Simulation summary

PBE predicts that a sheet of Sb2Te3 has a lowest ω_opt(Γ) (< 0 if imaginary) of 44.55 cm⁻¹. SevenNet-l3i5 (machine-learned potential) predicts that SnWO5 [Pmn21] (at 6 GPa) has a volume per atom of 14.1 Å³ per atom. PBEsol gives Ni1 Si8 Ti3 [Cmmm] a D_calc of 3.866 g/cm³, an average nearest-neighbor distance of 2.488 Å, an a-axis length of 6.861 Å, a unit cell dimension b of 15.12 Å, a unit cell dimension c of 3.536 Å and an average of the 8 shortest interatomic distances from the Ti site of 2.596 Å. PBE predicts that Cd3 Cu2 P10 [R3m] has a volume per atom of 19.9 Å³ per atom. As measured, Ge1 Mn1 O3 (ilmenite structure, R-3) has a longitudinal speed of sound of 6.96 km/s (polycrystal) and a transverse speed of sound of 3.61 km/s (polycrystal). As measured, Ge1 Mn1 O3 (orthopyroxene (enstatite type), Pbca) has a Debye temperature of 230 K (calorimetric, from heat capacity between 15.6 and 29 K). rigid-ion Morse (force field) gives Ge1 Mn1 O3 [R3c] (remark: not the ground state; doubtful) a stiffness matrix element C44 of 108.5 GPa, a Poisson's ratio (Hill) of 0.270, a longitudinal sound velocity vl (polycrystalline) of 7.886 km s⁻¹, an aggregate shear-wave velocity VS of 4.428 km s⁻¹ and a θD from elastic constants of 681.8 K. PBEsol gives hcp Re [P63/mmc] a lowest ω_opt(Γ) (< 0 if imaginary) of 87.35 cm⁻¹. LDA predicts that S1 Se2 Zn3 [P-3m1] (at p = 3 GPa) has a density of states within about 0.2 eV of the Fermi energy of 0.246 states/eV per atom. LDA predicts that HfMoN2 [P-6m2] (+1.6% uniaxial strain along [1-100], other dimensions held) has a density of states within about 0.2 eV of the Fermi energy of 0.451 states/eV per atom. PBE predicts that Co8 Nb1 Ta1 Ti2 [R3m] has a volume per atom of 12.4 Å³ per atom. r2SCAN gives Bi2 Ge1 Sb2 Te7 [P-3m1] a calculated minimum direct energy gap of 0.362 eV. MACE-MPA-0 (machine-learned potential) predicts that Mo2 Nb1 P4 Ta1 [Pmm2] has an arithmetic mean of the Voigt and Reuss shear moduli of 128.2 GPa and a VRH Young's modulus of 322.0 GPa. rSCAN gives Al1 Mg1 [R-3m] a density of states within about 0.4 eV of the Fermi energy of 0.395 states/eV per atom. PBEsol predicts that B1 N2 Sc1 [P3m1] (at the lattice parameters of InBN2) has an orientationally averaged effective hole mass (harmonic average) of 0.924 m_e. r2SCAN predicts that Ba2ZrPbO6 [I4/m] (+0.8% biaxial strain in the (001) plane) (remark: doubtful) has an orientationally averaged effective hole mass (harmonic average) of 1.835 m_e. When SnSe2 (P-3m1) is measured, the volume is 25.64 Å³/atom (diffraction). PBE+D3(BJ) predicts that 1T-SnSe2 [P-3m1] has a volume per atom of 25.5 Å³ per atom. mBJ gives Hf1 O5 W1 [Pm] (+2.4% shear deformation between [010] and [001]) a calculated minimum direct energy gap of 2.319 eV. r2SCAN predicts that Ga4C [P-43m] (at 8 GPa) has an a-axis length of 4.172 Å, a D_calc of 6.653 g/cm³, an average nearest-neighbor distance of 2.002 Å, a shortest center-to-vertex distance in the Ga coordination polyhedron of 2.002 Å, a maximum first-shell Ga–neighbour separation r_max of 2.002 Å and a (V − V0)/V0 of -8.436 %. PBE+D3(BJ) gives Janus SnSSe [P3m1] (remark: doubtful) a mean clamped-ion dielectric constant of 10.19. r2SCAN gives Cu1 Ge1 O2 [P4/nmm] (at p = 2.5 GPa) a density of states within about 0.2 eV of the Fermi energy of 0.276 states/eV per atom. PBEsol gives Mg1 O4 Si1 Zn1 [I212121] (uniaxially strained by +1% along [010]) a maximum first-shell Si–neighbour separation r_max of 1.651 Å and a mean lateral strain ε_lat of -0.336 %. PBE gives O3 Rh2 [R-3c] ((0001)-plane biaxial strain: +3%) (remark: doubtful: the gap is so narrow that the bands may be inverted) an effective mass of electrons of 1.95 m_e. PBE gives ordered In0.5Ga0.5As [P3m1] a formation energy of -0.26 eV atom⁻¹. WC gives hexagonal Na3Sb [P63/mmc] ((0001)-plane biaxial strain: +1.5%) a lowest ω_opt(Γ) (< 0 if imaginary) of 47.17 cm⁻¹. PBE predicts that Cl3 Mg3 N1 [Pm-3m] has an effective mass of electrons of 0.25 m_e. PBEsol predicts that Al2 Ni1 [P-3m1] (uniaxially strained by -0.8% along [0001]) (remark: doubtful) has a Fermi-surface average of vF of 5.879 10⁵ m/s. In the lab, Mg1 O6 Sb2 (P42/mnm) shows a volume of 10.97 Å³/atom (diffraction). r2SCAN predicts that Mg1 O6 Sb2 [P-421m] has a volume per atom of 11.5 Å³ per atom. MACE-MPA-0 (machine-learned potential) predicts that Li1 Na1 O2 V1 [Cm] (uniaxially strained by +1.5% along [010]) has a volume per atom of 13.9 Å³ per atom. PET-MAD-S 1.6 (machine-learned potential) gives La2 O3 [P-3m1] ((10-10) biaxial strain, ε∥ = +2.4%, ε⊥ = 0) a lowest ω_opt(Γ) (< 0 if imaginary) of 86.38 cm⁻¹. PBE+D2 predicts that Al3PAs2 [P3m1] has a volume per atom of 21.7 Å³ per atom. GFN1-xTB (tight binding) predicts that ordered Ge0.75Si0.25 [C2/m] ((001) biaxial strain, ε∥ = -3%, ε⊥ = 0) has an elastic strain energy of 24.75 meV/atom and an average in-plane normal stress (+ tensile, − compressive) of -5.983 GPa. PBE predicts that Cl1 Cu1 [P4/nmm] (remark: doubtful: it includes the strain energy of another functional's geometry) has an energy relative to the rock-salt phase of -142.5 meV/atom. r2SCAN predicts that IrCu2Al3 [Cmmm] (+3.6% biaxial strain in the (001) plane) has a density of states within about 0.2 eV of the Fermi energy of 0.271 states/eV per atom, an elastic strain energy of 20.96 meV/atom and an average in-plane normal stress (+ tensile, − compressive) of 7.147 GPa.